{"compound": "tetragonal Ba1 Bi1 Cl1 Sr1", "space_group": "P4/mmm", "method": "r²SCAN", "cell volume per atom [Å3/atom]": 38}
{"compound": "hexagonal Ba1 Mn2 O6 Sr1", "space_group": "P-6m2", "method": "CHGNet 0.3.0 (machine-learned potential)", "cell volume per atom [Å3/atom]": 14}
{"compound": "elemental silicon-XII", "method": "PW91", "cell volume per atom [Å3/atom]": 18, "measured": "Si (Fd-3m): volume 20.02 Å³/atom (298 K, diffraction)"}
{"compound": "trigonal Al3 As1 Ga3 P5", "space_group": "P3m1", "system": "+1% (0001) biaxial strain", "method": "PET-OMat-S+D3(BJ) (machine-learned potential)", "cell volume per atom [Å3/atom]": 21}
{"compound": "GaBNSb", "space_group": "P3m1", "method": "LDA", "cell volume per atom [Å3/atom]": 16}
{"compound": "monoclinic Ag3 Se2 Tl1", "space_group": "C2/m", "system": "-1.6% (001) biaxial strain", "method": "PBE", "cell volume per atom [Å3/atom]": 24}
{"compound": "tetragonal Cd1 Hg4 Se1 Te4", "space_group": "I-4", "method": "r²SCAN", "cell volume per atom [Å3/atom]": 34}
{"compound": "fluorite-type tin(IV) oxide", "method": "r²SCAN", "cell volume per atom [Å3/atom]": 11, "measured": "SnO2 (P42/mnm): volume 11.91 Å³/atom (diffraction)"}